{"formula": "Mg3PN3", "sg": "P63/mmc, hexagonal", "case": "under 3 GPa", "xc": "DFT (PBEsol)", "cell volume per atom [Å^3/atom]": 12.7}
{"formula": "Hg3Zn2CdSe3Te3", "sg": "Cm, monoclinic", "xc": "DFT (r2SCAN)", "cell volume per atom [Å^3/atom]": 30.1}
{"formula": "Pt2S2SeTe", "sg": "P1", "case": "P1 order with 50% unlike pairs", "xc": "rev-vdW-DF2", "cell volume per atom [Å^3/atom]": 20.8}
{"formula": "Fe5RhPt2", "sg": "I4/mmm, tetragonal", "xc": "DFT (PBEsol)", "cell volume per atom [Å^3/atom]": 12.7}
{"formula": "Sr3SnHf2O9", "sg": "P4/mmm", "case": "at 1.5 GPa", "xc": "PET-MAD-S 1.6 (machine-learned potential)", "cell volume per atom [Å^3/atom]": 13.6}
{"formula": "Ni3Bi", "sg": "I4/mmm, tetragonal", "xc": "DFT (LDA)", "cell volume per atom [Å^3/atom]": 12.9}
{"formula": "V4W4Sn", "sg": "Imm2, orthorhombic", "xc": "DFT (PBEsol)", "cell volume per atom [Å^3/atom]": 15.0}
{"formula": "CdHgSe2", "sg": "I-42d, tetragonal", "xc": "vdW-DF3-opt2", "cell volume per atom [Å^3/atom]": 29.3}
{"formula": "WTa3Te8", "sg": "P-6m2, hexagonal", "case": "under 4 GPa", "xc": "rev-vdW-DF2", "cell volume per atom [Å^3/atom]": 24.5}
{"formula": "CdSnAsP", "sg": "Ama2, orthorhombic", "case": "58% unlike-species pairs, C2 ordering", "xc": "PET-OMat-S (machine-learned potential)", "cell volume per atom [Å^3/atom]": 27.8}
{"formula": "CsK2AsO4", "sg": "I-42m, tetragonal", "case": "-0.5% uniaxial strain parallel to [110]", "xc": "DFT (PBEsol)", "cell volume per atom [Å^3/atom]": 20.0}
{"formula": "Mg4Zn4S7Se", "sg": "P3m1, trigonal", "case": "-1.5% (10-10) biaxial strain", "xc": "DFT (r2SCAN)", "cell volume per atom [Å^3/atom]": 21.1}
{"formula": "TaAu5", "sg": "P4/mmm, tetragonal", "case": "+0.75% uniaxial strain parallel to [100]", "xc": "DFT (r2SCAN)", "cell volume per atom [Å^3/atom]": 17.5}
{"formula": "La4GeAsTe2", "sg": "P2/m, monoclinic", "case": "-0.5% (010) biaxial strain", "xc": "PET-MAD-S 1.6 (machine-learned potential)", "cell volume per atom [Å^3/atom]": 32.2}
{"formula": "Ba2Pt3CuSn4", "sg": "P-4m2, tetragonal", "xc": "DFT (PBEsol)", "cell volume per atom [Å^3/atom]": 23.5}
{"formula": "SiO2", "sg": "I4/m", "experiment": "SiO2 (P3121): volume 12.62 Å³/atom (diffraction)", "xc": "PET-MAD-S 1.6 (machine-learned potential)", "cell volume per atom [Å^3/atom]": 9.4}
{"formula": "CsKTl2Se4", "sg": "I422, tetragonal", "case": "33% unlike-species pairs, I422 ordering", "xc": "DFT (PBEsol)", "cell volume per atom [Å^3/atom]": 30.6}
{"formula": "YZr7", "sg": "Immm, orthorhombic", "xc": "DFT (PBEsol)", "cell volume per atom [Å^3/atom]": 23.4}
{"formula": "Sc6Mn3AlGa2C3", "sg": "C2/m, monoclinic", "case": "-1.6% uniaxial strain parallel to [100]", "xc": "MACE-MPA-0 (machine-learned potential)", "cell volume per atom [Å^3/atom]": 15.2}
{"formula": "Cu3BS4", "sg": "I-42m, tetragonal", "xc": "hybrid DFT (HSE06)", "cell volume per atom [Å^3/atom]": 15.9}
{"formula": "SrNiPdSi", "sg": "R3m, rhombohedral", "xc": "DFT (r2SCAN)", "cell volume per atom [Å^3/atom]": 19.8}
{"formula": "IrCoRhAl4", "sg": "Amm2, orthorhombic", "case": "-1% (001) biaxial strain", "xc": "DFT (PBEsol)", "cell volume per atom [Å^3/atom]": 13.8}
{"formula": "Sc10MnRu", "sg": "P-1, triclinic", "xc": "hybrid DFT (HSE06)", "cell volume per atom [Å^3/atom]": 22.3}
{"formula": "RbCdCl2Br", "sg": "P4/mmm, tetragonal", "xc": "PET-OMAD-S+D3(BJ) (machine-learned potential)", "cell volume per atom [Å^3/atom]": 28.3}